First-principles data

According to r2SCAN+rVV10, PdSiS3 in C2/m has an energy of formation of -0.7 eV per atom.

At the PBEsol level, Li2ZnCl4 (lithium tetrachlorozincate) in P-42m shows a volume of 22 Å³ per atom. Measurements on Li2ZnCl4 (Fd-3m) find a volume of 19.77 Å³/atom (diffraction).

According to HSE06, BaCa5HfO8 (barium calcium hafnium oxide) in Immm has a mean distance from Ca to its 6 nearest neighbours of 2.438 Å.

At the PET-OMAD-S (machine-learned potential) level, AlGa3AsSb3 in Pmm2 shows an energy of formation of -0.2 eV per atom.

According to WC, K4TlF5 (potassium thallium fluoride) in I4 has a volume of 19 Å³ per atom.

According to SevenNet-0 (machine-learned potential), In4Sb3Se in I-42m has a bulk modulus of 33 GPa.

At the rVV10 level, CuAlSe2 (copper aluminum diselenide) in R3m shows an energy of formation of -0.5 eV per atom.

At the r2SCAN0 level, hexagonal boron nitride (8 GPa) shows a calculated smallest direct gap of 6.890 eV. Experiment gives BN (hexagonal (h-BN), P63/mmc) a smallest direct gap of 6.45 eV (film, doped, 300 K, photocurrent excitation spectroscopy).

According to PET-OMAD-S (machine-learned potential), In3GaPAs3 in R3m has an elastic constant C44 of 24.01 GPa, a Poisson's ratio (Hill average) of 0.297, a Vickers hardness (empirical estimate) of 4.132 GPa, a longitudinal speed of sound in a polycrystal of 4.226 km/s, a transverse speed of sound in a polycrystal of 2.270 km/s and an elastic Debye temperature of 254.1 K.

At the PBEsol level, TlAg2InCl6 (thallium silver indium chloride) in R-3 shows a mean electronic relative permittivity of 3.692 and a long-wavelength refractive index (mean over directions) of 1.921.

At the PBEsol level, YFe2SiP in I4mm shows a volume of 14 Å³ per atom.

According to PBEsol, GaTaO4 (gallium tantalate) in C2/m has a lowest optical phonon at the zone centre (negative if imaginary) of 84.64 cm⁻¹, a mean electronic relative permittivity of 4.275 and a long-wavelength refractive index (mean over directions) of 2.068.

According to AM05, CsRb3Br3I in Amm2 has an energy of mixing from Rb4Br3I and Cs4Br3I in the Cmmm structure of 4.764 meV/atom.

At the HSE06+D3(BJ) level, AsTe2 in C2/m shows a volume of 27 Å³ per atom.

At the r2SCAN+SOC level, Y2NBi in P4/nmm shows an energy of formation of -1.5 eV per atom.

According to HSE06, rutile SnO2 in P42/mnm (+1.5% shear strain between [001] and [110]) has a calculated band gap of 2.8 eV. Experiment gives SnO2 (P42/mnm) a band gap of 3.6 eV (n-type).

According to PBEsol, In4NAs3 in R3m ((0001)-plane biaxial strain: -1.6%) (remark: without LO-TO splitting) has a top optical phonon of 487 cm⁻¹.

According to r2SCAN, CdZnSnSe4 in I-4 (+2% biaxial strain in the (001) plane) has a lattice constant a of 5.958 Å, a lattice constant c of 11.02 Å, a density of 5.198 g/cm³, a mean distance to the nearest neighbour of 2.513 Å, a shortest distance from Zn to its first shell of neighbours of 2.470 Å and a longest distance from Zn to its first shell of neighbours of 2.470 Å.

At the r2SCAN level, NaAl2S3I in Cm ((001)-plane biaxial strain: -1.5%) shows a lowest optical phonon at the zone centre (negative if imaginary) of 40.00 cm⁻¹, a mean electronic relative permittivity of 3.739 and a long-wavelength refractive index (mean over directions) of 1.933.

According to PBEsol, Ni2Ir in P-6m2 (remark: without LO-TO splitting) has a top optical phonon of 285 cm⁻¹.

At the PBEsol level, Au5SiSb in P4/mmm (remark: without LO-TO splitting) shows a top optical phonon of 251 cm⁻¹.

According to PBEsol, Ga2Al5P7 (gallium aluminum phosphide) in R3m (remark: without LO-TO splitting) has a top optical phonon of 476 cm⁻¹.

At the PBEsol level, Pb2CdSnSe4 (lead cadmium tin selenide) in P2/m shows a volume of 26 Å³ per atom.

According to r2SCAN, NaLiZnSeS in Cm has a volume of 20 Å³ per atom.

At the SCAN level, Co3Si (cobalt silicide) in Pm-3m shows a density of states within about 0.2 eV of the Fermi level of 0.609 states/eV per atom, a mean Fermi velocity of 3.410 10⁵ m/s, a spin polarisation near the Fermi level of -23.12 % and a largest spin moment on one atom of 1.570 μB.

According to PBEsol, InBiTa2O8 (indium bismuth tantalum oxide) in P-1 ((001) in-plane biaxial strain of +1.6%, no out-of-plane cell relaxation) has an energy relative to the unstrained cell of 6.390 meV/atom and a mean in-plane stress, positive in tension of 4.803 GPa.

According to GW (G₀W₀@PBE), CLYC (CLYC) has a calculated band gap of 7.7 eV. In experiments on it, the band gap is 7.5 eV (estimate from optical spectroscopy).

According to r2SCAN, SrCaI2Br2 in P-1 has a lowest optical phonon at the zone centre (negative if imaginary) of 35.20 cm⁻¹, a mean electronic relative permittivity of 3.461 and a long-wavelength refractive index (mean over directions) of 1.860.

At the PBEsol level, gamma-silicon nitride (remark: without LO-TO splitting) shows a top optical phonon of 954 cm⁻¹. When Si3N4 (beta, P63/m) is measured, the highest zone-centre phonon is 1045 cm⁻¹ (ceramic, 300 K, micro-Raman).

According to GFN1-xTB (tight binding), In5NP4 in R3m (remark: without LO-TO splitting) has a top optical phonon of 416 cm⁻¹.

According to PBEsol, ScIn2N3 (scandium indium nitride) in Imm2 has a mean electron mass of 0.25 electron masses.

According to PBEsol, Zr4CuRh in P4/mmm has a volume of 19 Å³ per atom.